Computed values

| formula | symmetry | case | functional | remark | result | measured |
|---|---|---|---|---|---|---|
| GaZnBa | No. 62 | - | DFT (r2SCAN) | - | formation energy -0.36 eV per atom | - |
| 2H-CuYO$_2$ | - | (11-20) slab, film thickness 8.8 Å | DFT-LDA | - | ionization energy 4.18 eV | - |
| Y$_2$H$_2$BrI$_3$ | No. 156 | neutral lithium interstitial, 32-atom host supercell | r2SCAN+D3(BJ) | - | largest shift of a host atom 0.047 Å | - |
| NaSi$_3$Ge$_3$ | No. 36 | - | MACE-MPA-0 (machine-learned potential) | doubtful: it relaxed to a cell whose proportions differ from the given one's by over 8% | transverse speed of sound in a polycrystal 2.774 km/s; elastic Debye temperature 335.3 K | - |
| Al$_6$PAs$_5$ | No. 115 | neutral arsenic monovacancy (site 1 of 3), 48-atom host supercell | hybrid DFT (HSE06) | doubtful | calculated widest gap near the Fermi level 1.031 eV; net spin moment of the cell 1 μB | - |
| K$_2$RbH$_2$F | No. 139 | - | hybrid DFT (HSE06) | - | volume 22.8 Å³ per atom | - |
| TlWOBr$_4$ | No. 12 | neutral oxygen monovacancy, 28-atom simulation cell, with respect to the elemental phases | DFT (r2SCAN) | doubtful: it includes the strain energy of another functional's geometry | formation energy 5.52 eV | - |
| fergusonite YNbO4 | C2/c | Mo substituting for Y, 1 in 4 | GW (G0W0 from r2SCAN) | doubtful | calculated widest gap near the Fermi level 2.547 eV | undoped YNbO4 (C2/c): band gap = 4.4 eV (transmittance) |
| AuLaSi | No. 63 | - | DFT (PBEsol) | - | density of states within about 0.4 eV of the Fermi level 0.582 states/eV per atom; shear modulus (Hill average) 44.61 GPa; Young's modulus (Hill average) 116.1 GPa; Poisson's ratio (Hill average) 0.301; longitudinal speed of sound in a polycrystal 4.195 km/s; transverse speed of sound in a polycrystal 2.238 km/s | - |
| HgRb$_6$S$_4$ | No. 186 | phosphorus on the sulfur site (8-fold site), substitution level 1/16 | hybrid DFT (HSE06) | - | calculated gap between filled and empty levels 1.238 eV; net spin moment of the cell 1 μB; largest spin moment on one atom 0.500 μB | - |
| ZnSr$_4$ | No. 221 | gallium on the zinc site, substitution level 1/8 | PET-MAD-S 1.6 (machine-learned potential) | - | substitution energy -0.44 eV | - |
| CrRbCl$_3$ | No. 2 | neutral chlorine self-interstitial, 30-atom host supercell | hybrid DFT (HSE06) | not the ground state | calculated gap between filled and empty levels 1.984 eV; net spin moment of the cell 23 μB; largest spin moment on one atom 3.598 μB | - |
| Pd$_5$Hf$_3$ | No. 123 | (1 1 0) slab, film thickness 12.0 Å | hybrid DFT (HSE06) | - | density of states within about 0.2 eV of the Fermi level 0.390 states/eV per atom | - |
| BaMn2Ge2 | I4/mmm | (100) surface, 6.0 Å film | hybrid DFT (HSE06) | - | calculated band gap 0.00 eV | - |
| Ta4W5 | P-3m1 | (10-10) surface, 3.9 Å film | PET-OMAD-S (machine-learned potential) | - | surface energy 3.34 J/m² | - |
| Nb2W4Mo3 | P-3m1 | (0001) surface, 8.2 Å film | DFT-LDA | - | work function 4.52 eV | - |
| HgCa$_2$I$_4$ | No. 166 | neutral mercury monovacancy, 28-atom simulation cell, with respect to the elemental phases | MACE-MPA-0 (machine-learned potential) | doubtful: it includes the strain energy of another functional's geometry | formation energy -0.25 eV | - |
| Ni$_5$Pd$_2$Pt | No. 25 | neutral nickel monovacancy (site 5 of 5), 32-atom host supercell | DFT (PBEsol) | - | density of states within about 0.4 eV of the Fermi level 1.490 states/eV per atom; spin polarisation near the Fermi level -51.29 %; net spin moment of the cell 17.32 μB; largest spin moment on one atom 0.807 μB | - |
| Co$_3$Ta | No. 139 | (1 0 0) slab, film thickness 5.4 Å | HISS | doubtful: the cells may be in different spin or electronic states, so their differences needn't come from the stated change | work function 4.09 eV | - |
| InZnAu$_{14}$ | No. 123 | silver on the gold site (site 2 of 5), substitution level 1/28 | hybrid DFT (HSE06) | doubtful: it includes the strain energy of another functional's geometry | substitution energy -0.19 eV | - |
| ZnAu$_8$Hf$_2$ | No. 12 | neutral zinc self-interstitial, 33-atom simulation cell, with respect to the elemental phases | DFT-LDA | doubtful: it includes the strain energy of another functional's geometry | formation energy -0.44 eV | - |
| Sn$_4$CuAu$_3$ | No. 164 | neutral gold monovacancy (site 3 of 4), 48-atom simulation cell, with respect to the elemental phases | DFT (r2SCAN) | - | formation energy 0.77 eV | - |
| TaCsAs$_2$O$_8$ | No. 12 | - | DFT (PBEsol) | - | highest zone-centre vibration of the computed cell 989.5 cm⁻¹ | - |
| Ga$_2$Au$_2$Sr | No. 67 | germanium on the gallium site (5-fold site), substitution level 1/12 | GAM | - | density of states within about 0.4 eV of the Fermi level 0.435 states/eV per atom | - |